## Ta4HfC5 (C2/m, No. 12)
GGA-PBEsol results
lattice parameter along the a axis: 10.48 Å
lattice parameter b: 3.158 Å
cell parameter along the c axis: 7.743 Å

## NiVSi (F-43m, No. 216), Fe on the Ni site (Fe_Ni), with 12.5% iron
GGA-PBEsol results
lattice parameter along the a axis: 5.411 Å
avg. dopant–NN distance (8 neighbors): 2.316 Å
relative change in volume per atom: -0.534 %

## HfSiO4 (Cmmm, No. 65)
GGA-PBE results
lattice parameter along the a axis: 6.371 Å
lattice parameter b: 6.563 Å
cell parameter along the c axis: 2.971 Å
ρ: 7.232 g/cc
average nearest-neighbor distance: 1.862 Å
shortest interatomic distance: 1.781 Å
measured: HfSiO4 (zircon type (hafnon), I41/amd): density = 6.97 g/cm³ (synthetic)

## beta-BiI (C2/m)
PBE+D3(BJ) results
lattice parameter along the a axis: 14.47 Å
lattice parameter b: 4.374 Å
cell parameter along the c axis: 10.57 Å
measured: a = 14.251, b = 4.43, c = 19.976 Å (single crystal, 300 K, single-crystal X-ray diffraction, on the paper's own axes)